First-principles data

| Formula | Symmetry | System | observed | Functional | Remark | Highest Γ-point phonon frequency [1/cm] |
|---|---|---|---|---|---|---|
| 3C-SiC | F-43m | +2% uniaxial strain along [001], other dimensions held | unstrained SiC (3C (zinc blende), F-43m): highest zone-centre phonon = 797.5 cm⁻¹ (292 K, FTIR reflectance) | Tersoff (force field) | without LO-TO splitting | 977 |
| In₃Al₂BN₆ | P31m | - | - | PET-OMat-S (machine-learned potential) | without LO-TO splitting | 898 |
| ScGaS₃ | P3m1 | at 1 GPa | - | PBE+D3(BJ) | without LO-TO splitting | 426 |
| In2PSb | R-3m | - | - | PET-OMat-S (machine-learned potential) | without LO-TO splitting | 172 |
| AlGaSbAs | Pmm2 | - | - | MACE-MPA-0 (machine-learned potential) | without LO-TO splitting | 307 |
| CoSn₂ | I4/mcm | +3% biaxial strain in the (001) plane | - | GGA-PBE | without LO-TO splitting | 205 |
| CaMg₂Bi₂ | P-3m1 | +1% biaxial strain in the (0001) plane, other dimensions held | - | r²SCAN | without LO-TO splitting | 237 |
| pyrite-type MgTe₂ | - | +1.5% biaxial strain in the (111) plane | - | GGA-PBEsol | without LO-TO splitting | 221 |
| ZrSSe | - | free-standing 2D crystal | - | GGA-PBE | without LO-TO splitting | 312 |
| rock-salt AgCl | Fm-3m | - | highest zone-centre phonon = 105 cm⁻¹ (290 K, far-infrared reflection) | r2SCAN+D3(BJ) | without LO-TO splitting | 128 |
| zinc-blende HgSe | - | - | highest zone-centre phonon = 132 cm⁻¹ (far-infrared reflectivity) | LDA | without LO-TO splitting | 132 |
| GaBPSb | P3m1 | - | - | LDA | without LO-TO splitting | 677 |
| GaSe | - | free-standing 2D crystal, -0.8% uniaxial strain along a shortest lattice vector | - | GGA-PBEsol | without LO-TO splitting | 314 |
| CsCl-type AlRu | - | - | - | PET-MAD-S 1.6 (machine-learned potential) | without LO-TO splitting | 320 |
| LaTeCl | P4/nmm | - | - | PBEsol+D3 | without LO-TO splitting | 243 |
| TaMoIr2 | P4/mmm | - | - | GGA-PBEsol | without LO-TO splitting | 233 |